Simulation summary

DFT-PBEsol gives Cs2HgO2 in I4/mmm a V/N of 28.4 Å³/atom. In experiments on it, the volume is 27.46 Å³/atom (diffraction). PET-MAD-S 1.6 (machine-learned potential) predicts that CuIn2 in P-3m1 (external pressure of 2 GPa) has a V/N of 19.6 Å³/atom. DFT-PBEsol gives Mg2Zn2SeTe3 in Fmm2 (-1.5% axial strain in the [100] direction) a V/N of 28.6 Å³/atom. GFN1-xTB (tight binding) gives Al6P4SbAs in Cm a V/N of 21.8 Å³/atom. MACE-MPA-0 (machine-learned potential) gives InGa2ScN4 in P-42m (-1% axial strain in the [100] direction) a V/N of 13.4 Å³/atom. DFT-PBEsol gives TaW2Mo3N6 in P3m1 (+0.75% biaxial strain in the (11-20) plane) a V/N of 11.8 Å³/atom. DFT-PBE gives Al4P3N in P-43m a V/N of 17.8 Å³/atom. PET-OMat-S (machine-learned potential) gives GeSc2Te4 in I-4m2 (external pressure of 4 GPa) a V/N of 27.4 Å³/atom. DFT-PBEsol predicts that LaPt2Si in R-3m has a V/N of 19.9 Å³/atom. rev-vdW-DF2 predicts that Ge2SbGaTe5 in P3m1 (ordered, space group P3m1, 40% unlike pairs) has a V/N of 28.6 Å³/atom. PW91 predicts that Ni2GeSi in P21/m (at 2.5 GPa) has a V/N of 12.9 Å³/atom. PET-OMat-S (machine-learned potential) predicts that Ni5Te8 in C2/m has a V/N of 21.5 Å³/atom.